Within GLLB-SC, GeSiO₄ (space group C2) is found to have an electron effective mass of 0.70 electron masses.

In experiments on ZnTe (F-43m), the density is 5.72 g/cm³ and a = 6.101 Å (powder, X-ray diffraction). Within PBEsol, ZnTe (space group F4̄3m) is found to have a density of 5.747 g/cm³, a mean distance to the nearest neighbour of 2.626 Å, a lattice constant a of 6.064 Å and a mean distance from the Te site to its 4 nearest neighbours of 2.626 Å.

A two-dimensional structure of SnSe₂ (biaxial in-plane strain ε = +6%) was studied in HSE06, where its electron affinity equals 5.27 eV.

In experiments on AuZn (Pm-3m), the C44 is 66.6 GPa (single crystal, 0 K, resonant ultrasound spectroscopy). Within PBE, B2 AuZn is found to have an elastic constant C44 of 46.92 GPa and a Poisson's ratio (Hill average) of 0.424.

In3Sb2As (space group C2221) was studied in PBEsol (remark: doubtful: it includes the strain energy of another functional's geometry), where its formation energy equals -0.09 eV per atom.

Within HSE06@PBE, GeHfO₃ (space group Amm2) is found to have a calculated smallest direct gap of 4.246 eV.

Within PBEsol, ZnB₄Sn (space group Pmmm) (pressurized to 16 GPa) is found to have a calculated band gap of 0.00 eV.

YIn₂N₃ (space group P3̄m1) was studied in MACE-MPA-0 (machine-learned potential) (remark: without LO-TO splitting), where its highest zone-center phonon equals 493 cm⁻¹.

Within HSE06, ThCrSe₃ (space group Cmcm) is found to have a magnetic moment of 0.79 μB per atom.

Within PBE, Mg₄Ni₃Ge (space group R32) is found to have a magnetic moment of 0.00 μB per atom.

AgNiCu₂Al₄ (space group Pmmm) ((001)-plane biaxial strain: +3%) was studied in PBE, where its lattice constant a equals 3.088 Å, its lattice constant b equals 6.031 Å, its lattice constant c equals 6.027 Å, its density equals 5.940 g/cm³, its mean distance to the nearest neighbour equals 2.598 Å and its shortest distance from Ag to its first shell of neighbours equals 2.705 Å.

Within LDA, Pb₃S₂Te (space group P3̄m1) is found to have a volume of 26.8 Å³ per atom.